DFT results

According to GGA-PBEsol, Ir3Co [I4/mmm] (-2% uniaxial strain along [001]) has a density of states within about 0.2 eV of the Fermi level of 1.215 states/eV per atom, a mean Fermi velocity of 4.196 10⁵ m/s, a spin polarisation near the Fermi level of 3.84 %, a largest spin moment on one atom of 1.038 μB, an orbital moment of the most magnetic element of 0.007 μB and an energy relative to the unstrained cell of 7.097 meV/atom.
According to PET-OMat-S (machine-learned potential), UPt$_{4}$B [P6/mmm, #191] ((11-20) in-plane biaxial strain of +1%) has an energy relative to the unstrained cell of 3.108 meV/atom and a mean in-plane stress, positive in tension of 3.006 GPa.
At the HSE level, Ti2CoAl5 [C2/m] (remark: without LO-TO splitting) shows a highest zone-center phonon of 423 cm⁻¹.
At the HISS level, TaCoRu [P6$_{3}$/mmc, #194] shows a lowest optical phonon at the zone centre (negative if imaginary) of 101.0 cm⁻¹.
At the HISS level, HfZrV$_{6}$Ge$_{4}$ [Amm2, #38] (constrained to the HfZrTi$_{6}$Ge$_{4}$ lattice) shows a density of states within about 0.4 eV of the Fermi level of 0.310 states/eV per atom.
According to r2SCAN+D3(BJ), P2TeS8 [C2/m] has a computed smallest direct gap of 1.054 eV.
According to LDA, carbon [R-3m, #166] (ε_[0001] = -0.5%, uniaxial) has a volume of 8.8 Å³ per atom. Experiment gives unstrained C (Fd-3m) a volume of 5.67 Å³/atom (diffraction).
At the PET-MAD-S 1.6 (machine-learned potential) level, BaSrPdAg$_{3}$Ga$_{4}$ [I2$_{1}$2$_{1}$2$_{1}$, #24] (ε_[001] = +1.5%, uniaxial) shows a volume of 22.2 Å³ per atom.
At the LDA level, MnPtNi2N [P4/mmm] (spins up-up-down) shows a density of states within about 0.4 eV of the Fermi level of 0.974 states/eV per atom, a spin polarisation near the Fermi level of 2.17 %, a largest spin moment on one atom of 2.625 μB and an energy relative to the parallel start of -47.17 meV per Mn atom.
At the rev-vdW-DF2 level, Hf$_{3}$Fe$_{4}$Al [R-3m, #166] shows a density of states within about 0.2 eV of the Fermi level of 0.829 states/eV per atom.
At the HSE level, Zr2PdMn3Al2 [P3m1] (-0.8% biaxial strain in the (10-10) plane) shows a magnetic moment of 1.28 μB per atom.
According to PET-OMat-S (machine-learned potential), Cs3BiAs6Se12 [P-3] has a volume of 35.2 Å³ per atom.
At the r2SCAN+rVV10 level, YNi$_{2}$Ge$_{2}$ [I4/mmm, #139] shows a formation energy of -0.74 eV per atom.
According to HSE06+D3, InGaCl$_{6}$ [C2, #5] has a volume of 25.8 Å³ per atom.
According to r²SCAN, Nb$_{5}$Ni$_{2}$ [I4/mmm, #139] (at 16 GPa) has a volume of 14.8 Å³ per atom.
At the SevenNet-0 (machine-learned potential) level, Ag$_{2}$CuAu$_{9}$ [C2/m, #12] ((100) in-plane biaxial strain of +0.75%) shows a volume of 17.7 Å³ per atom.
According to HSE, cadmium ferrite [Imma, #74] has a computed smallest direct gap of 2.592 eV, a shear modulus (Hill average) of 66.14 GPa, a Young's modulus (Hill average) of 176.5 GPa, a largest spin moment on one atom of 4.123 μB, a Poisson's ratio (Hill average) of 0.334 and a longitudinal speed of sound in a polycrystal of 6.727 km/s. Experimentally, CdFe2O4 (alloy, Fd-3m) has a smallest direct gap of 2.1 eV (film, 130 nm, optical absorption).
According to HSE, BaSrSbBr [R3m] has a density of 4.410 g/cm³, a mean distance to the nearest neighbour of 3.357 Å, a lattice constant a of 4.911 Å, a lattice constant c of 23.08 Å and a mean distance from the Br site to its 6 nearest neighbours of 3.532 Å.
At the HSE03 level, CaAg$_{2}$S$_{2}$ [P-3m1, #164] (at 20 GPa) shows a computed band gap of 1.99 eV.
According to PET-MAD-S 1.6 (machine-learned potential), Zr3Bi2Sb [Cmcm] (-4.5% uniaxial strain along [010], other dimensions held) has an energy relative to the unstrained cell of 26.78 meV/atom and a uniaxial stress, positive in tension of -8.454 GPa.
At the r²SCAN level, Hf$_{2}$ZrTiN$_{4}$ [C2/m, #12] ((100) in-plane biaxial strain of -1.5%) shows a density of states within about 0.2 eV of the Fermi level of 0.349 states/eV per atom, an energy relative to the unstrained cell of 8.210 meV/atom and a mean in-plane stress, positive in tension of -7.766 GPa.
At the mBJ level, orthorhombic ZnSiN2 [Pna21] (+5.4% shear strain between [100] and [010]) shows a median energy of the optical transitions of 10.45 eV.
According to SCC-DFTB (tight binding), Ag [Fm-3m] (+1.5% biaxial strain in the (111) plane, other dimensions held) has a density of states within about 0.2 eV of the Fermi level of 0.345 states/eV per atom, a mean Fermi velocity of 11.53 10⁵ m/s, an energy relative to the unstrained cell of 6.040 meV/atom and a mean in-plane stress, positive in tension of 3.270 GPa.
According to OFR2, YPo [Fm-3m, #225] has a volume of 30.7 Å³ per atom. When it is measured, the volume is 30.53 Å³/atom (diffraction).
According to LAK, TaNbN2 [P-3m1] (on the lattice of TaMoN2) has a density of states within about 0.4 eV of the Fermi level of 0.251 states/eV per atom.
According to r2SCAN+D3(BJ), C$_{6}$H$_{4}$BrNO [P2$_{1}$, #4] (at 1 GPa) has a volume of 10.9 Å³ per atom. In the lab, C6H4BrNO (P21) at ambient pressure shows a volume of 11.84 Å³/atom (100 K, diffraction).
According to r²SCAN, hafnium oxide [Pa-3, #205] has a density of 10.32 g/cm³. In the lab, HfO2 (phase not stated) shows a density of 10.2 g/cm³.
At the r²SCAN level, Zr$_{3}$CN$_{2}$ [P6$_{3}$/mmc, #194] shows a density of states within about 0.4 eV of the Fermi level of 0.252 states/eV per atom and an energy relative to the P-6m2 order of -5.665 meV/atom.
According to HISS, CrCu$_{7}$ [Fm-3m, #225] has a lowest optical phonon at the zone centre (negative if imaginary) of 95.23 cm⁻¹.
According to PET-OMat-S (machine-learned potential), Y$_{3}$Pd$_{3}$Al$_{2}$Cd [Amm2, #38] has a bulk modulus of 88 GPa.
According to r²SCAN, Mg$_{2}$Hg$_{6}$S$_{5}$Se$_{3}$ [P3m1, #156] ((11-20) in-plane biaxial strain of +2.4%) has a volume of 27.1 Å³ per atom.
According to LDA (VWN), Hg2CuTi-type Ti$_{2}$FeGa (ε_[111] = +2.4%, uniaxial) has a density of states within about 0.2 eV of the Fermi level of 1.660 states/eV per atom and a mean Fermi velocity of 1.461 10⁵ m/s.